DFT results

At the PBEsol+DMFT level, Fe₂AlB₂ MAB phase shows a long-time d-shell moment in the paramagnet (maximum over sites) of 0.679 μ_B, a maximum instantaneous local moment of a d shell of 1.767 μ_B and a mass enhancement m*/m of 2.166.
At the DFT-LDA level, TiCo₂NiSi₅ (P3m1, no. 156) (ε_[112̄0] = +1.6%, uniaxial) shows a density of electronic states g(E) within roughly 0.2 eV on either side of the Fermi level of 0.408 states/eV per atom, a strain energy of 2.085 meV atom⁻¹ and a σ (uniaxial, tension positive) of 3.438 GPa.
At the rMS-RPBEl level, PtPd₂Au (P4/mmm, no. 123) ((001)-plane biaxial strain: +3%) (remark: doubtful) shows a strain energy of 9.689 meV atom⁻¹.
According to r2SCAN meta-GGA, scandium disilicide (ScSi₂) (Cmcm, no. 63) has a compression modulus of 93 GPa.
At the r2SCAN meta-GGA level, In₂Ga₂AsSb₃ (P3m1, no. 156) shows an average volume per atom of 30.5 Å³ per atom.
At the WC level, Sr₂Cu₂Cr₂TeS₅ (Pm, no. 6) (remark: doubtful: it includes the strain energy of another functional's geometry) shows a formation energy of -1.05 eV per atom.
At the r2SCAN0 level, SrHfTeO₆ (P312, no. 149) (using the SrPtTeO₆ cell parameters) shows a theoretical energy gap of 6.45 eV.
According to HSE06 hybrid DFT, rock-salt InAs (Fm-3m) (at 1 GPa) has a theoretical energy gap of 0.00 eV. In the lab, InAs (zinc blende, F-43m) at ambient pressure shows a band gap of 0.42 eV.
According to r2SCAN meta-GGA, Li₃ZnSc₈Ni₄ (I4/mmm, no. 139) has a density of electronic states g(E) within roughly 0.4 eV on either side of the Fermi level of 0.736 states/eV per atom.
At the BEEF-vdW level, TaRuCo2 (P4/mmm) (+1.2% uniaxial strain along [100]) shows a min. optical phonon freq. at Γ (imag. as negative) of 136.4 1/cm.
According to PET-MAD-S 1.6 (machine-learned potential), SrMgSi (Pnma) (+2% uniaxial strain along [100]) has an average volume per atom of 25.7 Å³ per atom.
According to HSE06 hybrid DFT, Cu₂HgZrS₂Te₂ (C2, no. 5) (ε_[001] = -1.5%, uniaxial) has an average volume per atom of 25.7 Å³ per atom.
According to DFT-LDA, MgHgZn₂Te₄ (C2, no. 5) (remark: doubtful: it includes the strain energy of another functional's geometry) has a configurational energy (I4̄2m ordering taken as zero) of -7.921 meV atom⁻¹.
According to DFT-LDA, CaSn₂Te₃ (Immm, no. 71) has a theoretical energy gap of 0.65 eV.
At the DFT (PBEsol) level, double perovskite strontium aluminum niobate ((111)-plane biaxial strain: +0.75%) shows a strain energy of 1.540 meV atom⁻¹ and an average of the two in-plane principal stresses (tension taken as positive) of 2.783 GPa.
At the PET-OMat-S (machine-learned potential) level, Sr₂Rh₂Ru (Immm, no. 71) shows a compression modulus of 74 GPa.
According to HSE06 hybrid DFT, YAlCO (R-3m) (-0.8% uniaxial strain along [11-20]) has a theoretical direct band gap of 1.950 eV.
According to HSE03, Pd₂Ni (I4/mmm, no. 139) (AFM stacking of FM (101) layers) (remark: doubtful: it includes the strain energy of another functional's geometry) has a total energy minus that of the run with ferromagnetic starting moments of 43.45 meV per Ni atom.
At the vdW-DF-C09 level, MgZnSe2 (P3m1) (+1.5% uniaxial strain along [0001]) shows a theoretical direct band gap of 1.730 eV.
At the vdW-DF3-opt2 level, Ag3Pd3InSb (Imm2) (+2.4% biaxial strain in the (010) plane) shows a density of electronic states g(E) within roughly 0.2 eV on either side of the Fermi level of 0.385 states/eV per atom.
At the WC level, Rb₂TaNbO₆ (Imm2, no. 44) (applied [010]–[100] shear of +1.12%) shows a CBM effective mass of 0.56 m_e.
At the DFT (PBEsol) level, LuIrAl (P6̄2m, no. 189) shows a formation energy of -0.92 eV per atom.
According to PET-OMat-S (machine-learned potential), Mg₂GdAg (I4/mmm, no. 139) has an average volume per atom of 22.2 Å³ per atom.
According to DD-RSH-CAM, C₁₆H₈N₂ (P1̄, no. 2) has a theoretical direct band gap of 3.124 eV.
According to PBEsol+SOC, Cr₂FeGaN (P4/mmm, no. 123) ((001)-plane biaxial strain: +1.2%) has a net spin moment of 0.28 μB per atom.
According to PET-MAD-S 1.6 (machine-learned potential), In₂Au₄SbBi (Cmme, no. 67) has a compression modulus of 78 GPa.
At the PBEsol+D3 level, Mg2SnSiN4 (I-4) (-1.5% biaxial strain in the (001) plane) shows an average volume per atom of 12.2 Å³ per atom.
According to r2SCAN meta-GGA, TlFeF₆ (R3̄, no. 148) (remark: doubtful) has a m_h* (harmonic average over directions) of 1.856 m_e.
At the r2SCAN meta-GGA level, SrAuIn (Pnma, no. 62) shows a compression modulus of 55 GPa.
According to DFT (PBEsol), Co5Pt2 (C2/m) has a net spin moment of 1.33 μB per atom.
According to r2SCAN meta-GGA, Ta₂MnPd₉ (P4/mmm, no. 123) has a compression modulus of 198 GPa.
According to r2SCAN meta-GGA, MnAl₂Ge (Cmcm, no. 63) (AFM stacking of FM (001) layers) has an average volume per atom of 14.9 Å³ per atom.